Simulation summary

crystal & symmetry & system & functional & remark & result & measured \\
\hline
yttrium ruthenium phosphide (YRu2P2) & I4/mmm & uniaxial [001] strain of -2% & DFT (PBE) & - & mean density of states in a window of roughly ±0.2 eV centred on EF 0.375 states/eV per atom; strain energy per atom 4.230 meV/atom; longitudinal stress in uniaxial tension (+) or compression (−) -4.484 GPa & - \\
zinc-blende HgS & - & using the CdS cell parameters & Stillinger-Weber (force field) & - & longitudinal acoustic velocity (polycrystalline average) 3.649 km s⁻¹; polycrystalline transverse sound velocity 1.766 km s⁻¹; Debye temperature from elastic wave velocities 202.6 K & unstrained HgS (cinnabar, P3121): longitudinal speed of sound 2.4 km/s, transverse speed of sound 1.27 km/s; unstrained HgS (phase not stated): Debye temperature 152 K (calorimetric, extrapolated to 0 K) \\
zirconium titanium oxide (ZrTi3O8) & P-4m2 & -1.2% (001) biaxial strain & GFN1-xTB (tight binding) & - & calculated energy band gap 1.6 eV & - \\
CdMg3O4 & P3m1 & - & DFT (PBEsol) & - & ρ 4.002 g/cm3; average nearest-neighbor distance 1.995 Å; cell parameter a 3.336 Å; unit cell dimension c 10.73 Å; mean distance d_avg of the 4 nearest atoms from the Mg site 1.995 Å & - \\
InBNP & P3m1 & at 4 gigapascals & PET-OMat-S (machine-learned potential) & - & average volume per atom 14 A^3/atom & - \\
Co-Ga compound CoGa3 & P42/mnm & - & MS2 & - & mean density of states in a window of roughly ±0.4 eV centred on EF 0.311 states/eV per atom & - \\
ScNbGe2Te2 & P4mm & - & PET-OMat-S (machine-learned potential) & without LO-TO splitting & top zone-centre optical mode 240 cm^-1 & - \\
Co-Pd-Ni compound Co6PdNi & Pm & -4.5% (001) biaxial strain, out-of-plane dimension fixed & EAM (force field) & - & strain energy per atom 72.24 meV/atom; average in-plane normal stress (+ tensile, − compressive) -25.00 GPa & - \\
Cd3S2Se & P-3m1 & +1.5% (10-10) biaxial strain, out-of-plane dimension fixed & PBEsol+SOC & - & calculated energy band gap 0.0 eV & - \\
calcium magnesium antimonide (CaMg2Sb2) & P-3m1 & - & RPBE & - & bulk modulus B 38 GPa & - \\
potassium titanium sulfide (KTiS2) & R-3m & - & HSEsol & - & total magnetic moment per atom 0.2 μ_B/atom & - \\
In4TeSe2S & R3m & -2.25% biaxial strain in the (0001) plane & PBE+D3(BJ) & - & average volume per atom 29 A^3/atom & - \\
indium fluoride (InF3) & Pm-3m & using the ScF3 cell parameters & PBE0 & - & calculated energy band gap 7.4 eV & unstrained InF3 (R-3c): band gap 8.2 eV \\
vanadium antimonide (V3Sb2) & R-3m & +1% (0001) biaxial strain & DFT (PBE) & - & average volume per atom 18 A^3/atom & - \\
brannerite-type ZnV2O6 & - & - & DFT (r2SCAN) & - & shortest center-to-vertex distance in the Zn coordination polyhedron 1.968 Å; first-shell Zn bond distance (max.) 2.211 Å & - \\
Rh2O3(II)-type Ga2O3 & - & - & DFT (LDA) & - & average volume per atom 9 A^3/atom & Ga2O3 (C2/m): volume 10.44 Å³/atom (273 K, diffraction) \\
tungsten cobalt arsenide (WCoAs8) & P-31c & - & DFT (PBE) & - & cell parameter a 6.655 Å; unit cell dimension c 9.473 Å & - \\
AlBNP & P-6m2 & using the GaBNP cell parameters & rVV10 & - & calculated energy band gap 0.9 eV & - \\
tin tungsten chromium sulfide (Sn2WCrS8) & - & 2D sheet, +3% in-plane biaxial strain & DFT (PBEsol) & doubtful: the average over energy may be far from the value at the Fermi level itself, and can even change the other way & mean density of states in a window of roughly ±0.2 eV centred on EF 0.390 states/eV per atom & - \\
Li2MnFeO4 & I-4m2 & - & DFT (PBE) & - & total magnetic moment per atom 1.0 μ_B/atom & - \\
lanthanum yttrium scandium oxide (LaY2ScO6) & R3 & uniaxial [11-20] strain of -1% & MACE-MPA-0 (machine-learned potential) & - & strain energy per atom 0.759 meV/atom; longitudinal stress in uniaxial tension (+) or compression (−) -1.657 GPa & - \\
wurtzite InN & - & - & DFT (PBE) & without LO-TO splitting & top zone-centre optical mode 545 cm^-1 & InN (F-43m): highest zone-centre phonon 457 cm⁻¹ (film, Raman scattering) \\
Mn-Co-Pt-Ni compound MnCoPtNi & Pmmm & - & DFT (PBEsol) & - & total magnetic moment per atom 1.1 μ_B/atom & - \\
Co & Fm-3m & - & SevenNet-0 (machine-learned potential) & - & average volume per atom 11 A^3/atom & volume 11.17 Å³/atom (diffraction) \\
spinel Mg2SiO4 & - & - & DFT (PBE) & - & ρ 3.463 g/cm3; average nearest-neighbor distance 1.796 Å; cell parameter a 8.142 Å; mean distance d_avg of the 4 nearest atoms from the Si site 1.681 Å & density 3.56 g/cm³ (ringwoodite), a = 8.076 Å (γ (spinel), 300 K, X-ray diffraction) \\
aluminum niobium oxide (AlNbO4) & P21/c & - & DFT (PBEsol) & - & harmonic mean of the directional hole effective masses 1.571 m₀ & - \\
ZrHfMn & Imma & - & SevenNet-0 (machine-learned potential) & - & VRH shear modulus G 22.97 GPa; Hill-averaged Young's modulus 65.45 GPa & - \\
Al-Sn compound Al3Sn & I4/mmm & - & PET-OMat-S (machine-learned potential) & - & average volume per atom 20 A^3/atom & - \\
HgGeO3 & R32 & -2% (0001) biaxial strain & PBE+D3(BJ) & doubtful & mean density of states in a window of roughly ±0.2 eV centred on EF 0.033 states/eV per atom & - \\
gallium aluminum nitride (GaAlN2) & P3m1 & +2% (0001) biaxial strain & HSE06@PBE & - & calculated energy band gap 3.9 eV & - \\
indium gallium aluminum selenide (InGa2AlSe6) & R3 & +0.8% (0001) biaxial strain & DFT (PBEsol) & - & strain energy per atom 1.217 meV/atom; average in-plane normal stress (+ tensile, − compressive) 1.119 GPa & - \\
Fe-Ni compound Fe5Ni & Cmmm & - & DFT (PBE) & - & cell parameter a 4.043 Å; lattice constant b 8.646 Å; unit cell dimension c 4.047 Å; ρ 7.934 g/cm3; average nearest-neighbor distance 2.480 Å; shortest center-to-vertex distance in the Ni coordination polyhedron 2.483 Å & - \\